Computed values

With r2SCAN+U, we obtain for RaGdMn2O5 (space group P4/mmm) a V/N of 13.5 A^3/atom.
With r2SCAN+rVV10, we obtain for Rb2CeAg2S4 (space group C2/m) a V/N of 25.3 A^3/atom.
With DFT (r2SCAN), we obtain for Y2Ni12Si7 (space group P-6) a V/N of 12.6 A^3/atom.
Calculations on TiZnInGa (space group Pmmm) with DFT (r2SCAN) yield a V/N of 16.7 A^3/atom.
With DFT (r2SCAN), we obtain for SrFe2In9 (space group P6/mmm) a V/N of 24.0 A^3/atom.
Calculations on Ca5Ag4Au (space group P4/mmm) with DFT (r2SCAN) yield a V/N of 24.7 A^3/atom.
With DFT (r2SCAN), we obtain for SrCa2Ag4 (space group Immm) a V/N of 26.8 A^3/atom.
Experiment gives Rb2Co2O3 (Pnma) a volume of 20.31 Å³/atom (diffraction). With r2SCAN+U, we obtain for Rb2Co2O3 (space group Pnma) a V/N of 20.4 A^3/atom.
With DFT (r2SCAN), we obtain for Pd3Ge (space group I4/mcm) a V/N of 14.9 A^3/atom.
When NaV3(SO4)2(OH)6 (R-3m) is measured, the volume is 9.85 Å³/atom (16 K, diffraction). Calculations on sodium vanadium jarosite (NaV3(SO4)2(OH)6) with r2SCAN+U yield a V/N of 9.9 A^3/atom.
With DFT (r2SCAN), we obtain for Na2Hg(HF2)F4 (space group Pnnm) a V/N of 13.3 A^3/atom.
Calculations on Sc2ZrAu4Zn2 (space group Amm2) with DFT (r2SCAN) yield a V/N of 18.4 A^3/atom.
Calculations on Mg5Ag4Au (space group P4/mmm) with DFT (r2SCAN) yield a V/N of 17.9 A^3/atom.
With DFT (r2SCAN), we obtain for PmDyV2O8 (space group I-4m2) a V/N of 13.8 A^3/atom.
With DFT (r2SCAN), we obtain for AgAuSn6 (space group R-3) a V/N of 25.5 A^3/atom.
Calculations on Sc2B3C (space group Pmm2) with DFT (r2SCAN) yield a V/N of 9.4 A^3/atom.
With DFT (r2SCAN), we obtain for Sc5Ni2Au (space group I4/mcm) a V/N of 19.0 A^3/atom.
Calculations on Mg3ZrIr4 (space group Im-3m) with DFT (r2SCAN) yield a V/N of 15.5 A^3/atom.
With r2SCAN+rVV10, we obtain for Y10B2Br15 (space group P-1) a V/N of 27.9 A^3/atom.
With r2SCAN+U, we obtain for Fe5V(PO4)6 (space group P1) a V/N of 11.9 A^3/atom.
Experiment gives H2Si2O3 (R-3) a volume of 12.79 Å³/atom (100 K, diffraction). With r2SCAN+rVV10, we obtain for H2Si2O3 (space group R-3) a V/N of 12.1 A^3/atom.
Calculations on Y4AgIn3 (space group P4/mmm) with DFT (r2SCAN) yield a V/N of 25.9 A^3/atom.
Calculations on Tl3Dy3HfS8 (space group R-3m) with r2SCAN+rVV10 yield a V/N of 26.5 A^3/atom.
With DFT (r2SCAN), we obtain for V4MoFe (space group P4/mmm) a V/N of 13.4 A^3/atom.